MoN (molybdenum nitride) (space group P6_3/mmc) by DFT-r2SCAN (remark: doubtful: the average over energy may be far from the value at the Fermi level itself, and can even change the other way) => N(E) within ~0.2 eV of EF 0.361 states/eV per atom
RhAuPb4 intermetallic (space group I422), under uniaxial strain of +0.8% in the [110] direction by PET-OMAD-S (machine-learned potential) => strain energy 0.292 meV/atom, uniaxial normal stress (compression negative) 0.504 GPa
HfV3N4 (hafnium vanadium nitride) (space group R-3m) by PET-MAD-S 1.6 (machine-learned potential) => E_f -1.34 eV per atom
LiAlPI (space group P63mc), +2% biaxial strain in the (0001) plane by PBE+D3 => strain energy 3.764 meV/atom, mean in-plane normal stress in the tension-positive convention 1.146 GPa
InGa5Al2Te8 (indium gallium aluminum telluride) (space group P3m1) by PET-OMAD-S+D3(BJ) (machine-learned potential) (remark: without LO-TO splitting) => highest Γ-point phonon frequency 388 cm-1
Mo2S3Se (space group P21/m), -1.2% biaxial strain in the (001) plane by rev-vdW-DF2 => strain energy 4.627 meV/atom, mean in-plane normal stress in the tension-positive convention -3.198 GPa
NaLiO (space group F-43m) by PBE0@PBE => computed VBM–CBM gap 5.13 eV
c-HfO2, external pressure of 8 GPa by GW (G0W0@LDA) => computed VBM–CBM gap 5.64 eV [experiment: HfO2 (phase not stated): band gap 6.0 eV (gate oxide)]
Sn2GeC5 (space group P3m1) by PET-OMat-S (machine-learned potential) => average volume per atom 12.9 Å3/atom
TaNb3S8 (tantalum niobium sulfide) (space group P2/m), -1% equibiaxial strain in (001) by GFN1-xTB (tight binding) => N(E) within ~0.4 eV of EF 0.860 states/eV per atom
La2HfN2Te2 (space group P-6m2) by DFT-PBE => computed VBM–CBM gap 0.00 eV
A15 Mo3Ga, +2.25% equibiaxial strain in (001) by LAK => computed VBM–CBM gap 0.00 eV [experiment: unstrained Mo3Ga (Pm-3n): band gap 0 eV (a metal, no gap)]